As measured, HfSrO3 (Pnma) has a band gap of 6.1 eV (film, spectroscopic ellipsometry). At the r2SCAN+rVV10 level, the Y_Sr defect in HfSrO3 (space group Pnma) (1 in 8) shows a calculated largest energy gap near the Fermi level of 4.865 eV and a calculated energy of the lowest unoccupied state relative to the highest occupied state of 0.000 eV.

At the SCAN level, Cd3BeMg2Te6 (space group P3m1) shows a calculated largest energy gap near the Fermi level of 1.433 eV and a calculated energy of the lowest unoccupied state relative to the highest occupied state of 1.433 eV.

At the TASK level, Na2TaBiO6 (space group R3) shows a calculated largest energy gap near the Fermi level of 1.959 eV and a calculated energy of the lowest unoccupied state relative to the highest occupied state of 1.959 eV.

According to WC, the Si_Ge defect in GaNaGeS4 (space group I-4) (1 in 4) has a calculated largest energy gap near the Fermi level of 2.895 eV and a calculated energy of the lowest unoccupied state relative to the highest occupied state of 2.895 eV.